| compound | space group | system | method | remark | electron effective mass [m_e] | expt. |
|---|---|---|---|---|---|---|
| ZrPtS3Se | #6 | - | vdW-DF-cx | - | 0.45 | - |
| CsZnP | #187 | under uniaxial strain of -2.4% in the [1-100] direction | r2SCAN+D3(BJ) | doubtful | 0.57 | - |
| Ca3MgTe4O16 | #5 | - | r2SCAN | - | 0.47 | - |
| InGaP2 | P3m1 | -1.5% biaxial strain in the (0001) plane | PBEsol | - | 0.16 | InGaP2 (alloy, F-43m): electron mass = 0.092 m_e (film, optically detected cyclotron resonance) |
| Tl2BaPb2Te4 | #12 | - | AM05 | - | 0.28 | - |
| Ba2SiO4 (dibarium silicate) | #11 | (100) in-plane biaxial strain of -3.6% | PBEsol+D3(BJ) | doubtful | 0.49 | - |
| RbAgF6 | #148 | - | r2SCAN | doubtful: two programs disagree under PBEsol | 5.17 | - |
| C5H5BrClN | #29 | 2 GPa | r2SCAN+D3(BJ) | - | 2.66 | - |
| AsSe (arsenic monoselenide) | #14 | under uniaxial strain of -1% in the [010] direction | r2SCAN+D3(BJ) | - | 0.61 | - |
| ordered SrHf0.5Ti0.5O3 | #87 | shear strain of +3% between the [001] and [110] directions | SG4 | - | 0.73 | - |
| ordered BaS0.25Se0.75 | #65 | - | r2SCAN | doubtful | 0.42 | - |
| GeBiSbTe4 | - | two-dimensional crystal | PBEsol | - | 0.09 | - |
| H4PbNCl3 | #146 | - | TASK | - | 0.55 | - |
| ordered In0.4Al0.6As0.6Sb0.4 | #44 | - | MS0 | - | 0.09 | - |
| C6H12N2O8 | P-1 | - | HISS | - | 5.18 | - |
| ordered In0.6Ga0.4N | #119 | - | r2SCAN | - | 0.06 | - |
| C24H22N2O4 | #2 | 1.5 GPa | HSE06+D3(BJ) | - | 1.51 | - |
| KCuBi2O2Se2 | #115 | in the AgCuBi2O2Se2 lattice | r2SCAN | - | 0.23 | - |
| Li3BiO4 | #13 | - | SOGGA11 | - | 0.70 | - |
| Mg4HgS4Te | Cm | - | PBEsol | - | 0.20 | - |
| 3R-tungsten(IV) sulfide | - | shear strain of +3% between the [1-100] and [11-20] directions | LDA | doubtful | 0.55 | - |
| C5H6N2O5 | #2 | - | HSE12s | doubtful | 6.02 | - |
| CHCl3 (trichloromethane) | #173 | 3 GPa | LDA | - | 1.11 | - |
| NaScSSe | R3m | - | r2SCAN | - | 0.68 | - |
| Cs2SnClBr5 | #107 | - | PBEsol | - | 0.37 | - |
| Mg5ZnSe3Te3 | P3m1 | -0.75% biaxial strain in the (11-20) plane | BLYP | - | 0.17 | - |
| higher manganese silicide Mn4Si7 | - | under uniaxial strain of +0.8% in the [001] direction | TM | doubtful: the cell isn't fully relaxed | 1.91 | - |
| Be3HgS4 | #215 | in the Be3HgSe4 lattice | r2SCAN | - | 0.21 | - |
| Mg5HgS4Se2 | #156 | (11-20) in-plane biaxial strain of -4.5% | r2SCAN | - | 0.25 | - |
| MgGeIn2Sb2O8 | #8 | - | PBEsol | - | 1.28 | - |
| C17H22B10 | #2 | 1.5 GPa | PBEsol+D3(BJ) | - | 3.75 | - |
| TeBr4 (tellurium(IV) bromide) | #141 | - | PBEsol+D3(BJ) | - | 1.21 | - |